DFT results

According to DFT-PBEsol, Ga2I3 (space group P21/c) has a cell volume per atom of 36.3 Å3/atom. Experiment gives it a volume of 37.40 Å³/atom (diffraction).